Simulation summary

* NaScGe₂O₆ (space group C2/c): r²SCAN shear modulus G 48.5 GPa, E 122 GPa, Poisson's ratio 0.25, density 4.13 g cm⁻³, bulk modulus B 76.8 GPa, universal anisotropy index A^U 0.86 [experimental value: bulk modulus = 79 GPa (single crystal, single-crystal X-ray diffraction in a diamond-anvil cell)]
* C₁₄H₃₄B₁₈CoOS₄ (space group P1): r2SCAN+rVV10 shear modulus G 7.0 GPa, E 17.7 GPa, Poisson's ratio 0.26, density 1.48 g cm⁻³, bulk modulus B 12.2 GPa, universal anisotropy index A^U 0.99
* YAg₄Al (space group F4̄3m): r²SCAN shear modulus G 38.9 GPa, E 103 GPa, Poisson's ratio 0.32, density 7.81 g cm⁻³, bulk modulus B 96.3 GPa, universal anisotropy index A^U 0.28
* BaTiP2S8 (space group P-3): r²SCAN shear modulus G 26.0 GPa, E 63.0 GPa, Poisson's ratio 0.21, density 3.14 g cm⁻³, bulk modulus B 35.6 GPa, universal anisotropy index A^U 0.59
* Mg5Pt4Ag (space group P4/mmm): r²SCAN shear modulus G 52.8 GPa, E 137 GPa, Poisson's ratio 0.30, density 10.5 g cm⁻³, bulk modulus B 113 GPa, universal anisotropy index A^U 1.4
* RuRh₂Ge₄ (space group C2/m): r²SCAN shear modulus G 62.9 GPa, E 162 GPa, Poisson's ratio 0.29, density 8.40 g cm⁻³, bulk modulus B 123 GPa, universal anisotropy index A^U 0.92
* Ag6AuSb (space group P4/mmm): r²SCAN shear modulus G 22.1 GPa, E 61.6 GPa, Poisson's ratio 0.40, density 10.9 g cm⁻³, bulk modulus B 98.6 GPa, universal anisotropy index A^U 1.6
* Ce₃NbO₆Cl₃ (space group P6₃/m): r2SCAN+U shear modulus G 52.2 GPa, E 134 GPa, Poisson's ratio 0.28, density 5.90 g cm⁻³, bulk modulus B 99.9 GPa, universal anisotropy index A^U 0.32
* SmTiGe (space group P4/nmm): r²SCAN shear modulus G 54.5 GPa, E 135 GPa, Poisson's ratio 0.23, density 6.81 g cm⁻³, bulk modulus B 84.4 GPa, universal anisotropy index A^U 0.46
* V₄AlC₂S (space group P6̄m2): r²SCAN shear modulus G 135 GPa, E 328 GPa, Poisson's ratio 0.21, density 5.15 g cm⁻³, bulk modulus B 191 GPa, universal anisotropy index A^U 0.14
* SrPdPtIn₅ (space group Imm2): r²SCAN shear modulus G 31.0 GPa, E 80.8 GPa, Poisson's ratio 0.30, density 8.46 g cm⁻³, bulk modulus B 67.8 GPa, universal anisotropy index A^U 0.16
* ScPd6Cu (space group P4/mmm): r²SCAN shear modulus G 52.5 GPa, E 142 GPa, Poisson's ratio 0.36, density 10.4 g cm⁻³, bulk modulus B 167 GPa, universal anisotropy index A^U 1.5
* C4H12O3P2 (space group C2/c): r2SCAN+rVV10 shear modulus G 7.5 GPa, E 18.7 GPa, Poisson's ratio 0.24, density 1.49 g cm⁻³, bulk modulus B 11.8 GPa, universal anisotropy index A^U 0.62
* Nb3VSn2C2 (space group P3m1): r²SCAN shear modulus G 77.3 GPa, E 198 GPa, Poisson's ratio 0.28, density 8.00 g cm⁻³, bulk modulus B 149 GPa, universal anisotropy index A^U 0.52
* SrNb₄O₆ (space group P4/mmm): r²SCAN shear modulus G 114 GPa, E 288 GPa, Poisson's ratio 0.26, density 6.54 g cm⁻³, bulk modulus B 200 GPa, universal anisotropy index A^U 0.53
* Sc3InO2 (space group Pmmn): r²SCAN shear modulus G 30.9 GPa, E 82.1 GPa, Poisson's ratio 0.33, density 4.34 g cm⁻³, bulk modulus B 76.0 GPa, universal anisotropy index A^U 2.4